CdS (P3m1) by LDA → calculated smallest direct gap 0.965 eV [experiment: CdS (P63mc): band gap 2.42 eV]
trigonal Sn2GePb (P3m1) by PBE → density 6.159 g/cm³, mean distance to the nearest neighbour 2.769 Å, lattice constant a 4.585 Å, lattice constant c 7.659 Å, mean distance from the Pb site to its 4 nearest neighbours 2.912 Å
wurtzite AlN (P63mc), +0.8% uniaxial strain along [0001] by MEAM (force field) → volume 10 Å³ per atom [experiment: unstrained AlN (P63mc): volume 10.43 Å³/atom (diffraction)]
trigonal Ba2ZrTiSe6 (P-3m1) by LAK → density of states within about 0.2 eV of the Fermi level 0.166 states/eV per atom